Crystal; Space group; System; Method; Remark; Result; measured
LiMnPO4; I-4; -; GGA-PBEsol; -; "largest spin moment on one atom 4.426 μB; energy relative to the Pnma structure 17.45 meV/atom"; LiMnPO4 (Pnma): ordered moment = 4.29 μB (for Mn)
Co5Ga2P; Pbam; -; GGA-PBE; -; largest spin moment on one atom 0.620 μB; -
Ca3MnNiO6; R-3c; -; PBE+U; -; largest spin moment on one atom 3.030 μB; ordered moment = 2.2 μB (for Mn, neutron powder diffraction)
Ni4TiSiO8; F-43m; under uniaxial strain of +1.6% in the [001] direction; GGA-PBEsol; -; "largest spin moment on one atom 1.514 μB; energy relative to the unstrained cell 1.528 meV/atom; uniaxial stress, positive in tension 3.161 GPa"; -
CdCoF4; I41/a; -; PBE+U; -; largest spin moment on one atom 2.790 μB; -
Y2NiMnO6; P-6m2; -; GGA-PBE; -; largest spin moment on one atom 3.488 μB; Y2NiMnO6 (P21/c): ordered moment = 3.12 μB (for Mn, 10 K, neutron powder diffraction)
NiPS3; C2/m; ε_biax = +1% in the (001) plane; SCAN; -; largest spin moment on one atom 1.384 μB; unstrained NiPS3 (monoclinic layered honeycomb, C2/m): ordered moment = 1.05 μB (for Ni, quoted from earlier experiment)
MnP2FeO6; R3; -; GGA-PBE; -; largest spin moment on one atom 3.909 μB; -
GeCr4O7; P63; -; PBE+U; -; largest spin moment on one atom 3.490 μB; -
Lu2Ni3B6; Cmmm; -; GGA-PBE; -; largest spin moment on one atom 0.000 μB; -
Cd2Mn2Ta2O9; P-3c1; -; PBE+U; -; largest spin moment on one atom 4.630 μB; -
maricite NaMnPO4; -; ε_biax = -1.5% in the (100) plane; GGA-PBEsol; not the ground state; "largest spin moment on one atom 4.083 μB; energy relative to the unstrained cell 2.163 meV/atom; mean in-plane stress, positive in tension -1.999 GPa"; -